TaNb3P4 [R-3m]
functional: PBEsol
formation energy: -0.65 eV per atom

Nb3VC3Si [P3m1, no. 156]
functional: PBEsol
remark: doubtful: it includes the strain energy of another functional's geometry
formation energy: -0.60 eV per atom

Al2SeS [P-3m1, no. 164]
functional: PBE+D3(BJ)
formation energy: -0.78 eV per atom

HfNbV2S8 [P2/m]
functional: revPBE
remark: doubtful: it includes the strain energy of another functional's geometry
formation energy: -0.83 eV per atom

GeBi2Te4 [R-3m, no. 166]
functional: RPBE
remark: doubtful: it includes the strain energy of another functional's geometry
formation energy: 0.00 eV per atom
expt.: formation enthalpy = -149.8 kJ/mol (powder, 298 K, EMF of concentration cells)

AgCaAlAs2 [Pmmm, no. 47]
functional: r2SCAN
remark: doubtful: it includes the strain energy of another functional's geometry
formation energy: -0.18 eV per atom

BaSr2Ti3O9 [P-3m1, no. 164]
functional: MACE-MPA-0+D3(BJ) (machine-learned potential)
formation energy: -3.36 eV per atom

IrNiSi2 [Pmn21]
functional: PBEsol
formation energy: -0.68 eV per atom

FeNi [R-3m, no. 166]
functional: r2SCAN
remark: doubtful: it includes the strain energy of another functional's geometry
formation energy: 0.02 eV per atom

CsPbCl2Br [P4/mmm, no. 123]
functional: SCAN
remark: doubtful: it includes the strain energy of another functional's geometry
formation energy: -1.67 eV per atom

NaCl-type magnesium telluride, initially in the B1 phase
functional: PBE+D3
formation energy: -0.86 eV per atom
expt.: MgTe (P63mc): formation enthalpy = -208 kJ/mol (powder, tabulated experimental enthalpy)

Y2Sc3N5 [R-3m]
functional: PBE
remark: doubtful: it includes the strain energy of another functional's geometry
formation energy: -2.01 eV per atom

MgCdCo2O4 [R3m, no. 160]
functional: vdW-DF-C09
remark: doubtful: it includes the strain energy of another functional's geometry
formation energy: -1.39 eV per atom

cubic perovskite LaCuO3, initial structure: P4/mmm
functional: LDA
formation energy: -2.28 eV per atom

MnFe3 [C2/m, no. 12]
functional: PBE
remark: doubtful
formation energy: 0.09 eV per atom

GePSe3 [C2/m, no. 12]
functional: rev-vdW-DF2
formation energy: -0.13 eV per atom

βII-lithium orthovanadate
functional: LDA
remark: doubtful: it includes the strain energy of another functional's geometry
formation energy: -2.60 eV per atom

In6AlPAs6 [Cm]
functional: SevenNet-0+D3(BJ) (machine-learned potential)
formation energy: -0.21 eV per atom

Ba2TiPbO6 [P4/mmm, no. 123]
functional: PBEsol
formation energy: -2.46 eV per atom

zinc silicon nitride [R3m, no. 160]
functional: vdW-DF-C09
formation energy: -0.81 eV per atom

Pd8PI [P-4, no. 81]
functional: LDA
remark: doubtful: it includes the strain energy of another functional's geometry
formation energy: -0.15 eV per atom

K3RbNa4Se4 [P-43m, no. 215]
functional: PBE
remark: doubtful: it includes the strain energy of another functional's geometry
formation energy: -1.01 eV per atom

Cd7HgTe8 [Cm, no. 8]
functional: LDA
remark: doubtful: it includes the strain energy of another functional's geometry
formation energy: -0.32 eV per atom

silicon diselenide [C2, no. 5]
functional: PBEsol
formation energy: -0.26 eV per atom
expt.: SiSe2 (Ibam): formation enthalpy = -180 kJ/mol (298 K, thermochemical tables)

TiVO4 [Cm, no. 8]
functional: revTPSS
remark: doubtful: it includes the strain energy of another functional's geometry
formation energy: -2.65 eV per atom

Ga4Al3P7 [R3m, no. 160], 29% unlike-species pairs, R3m ordering
functional: PBE
formation energy: -0.51 eV per atom

HfVSe4 [Pc, no. 7]
functional: PBEsol
formation energy: -0.82 eV per atom

Fe2Co2Ni [R3m]
functional: PBEsol
formation energy: 0.05 eV per atom

YScN2 [I4_1/amd, no. 141]
functional: PET-OMat-S (machine-learned potential)
formation energy: -1.82 eV per atom

MoVSe4 [P-6m2, no. 187]
functional: PBE+D3(BJ)
formation energy: -0.69 eV per atom

Pb2TiSnO6 [Amm2, no. 38]
functional: PBE
formation energy: -1.82 eV per atom

Ru4Fe2AlB2 [P4/mmm, no. 123]
functional: PBE
formation energy: -0.28 eV per atom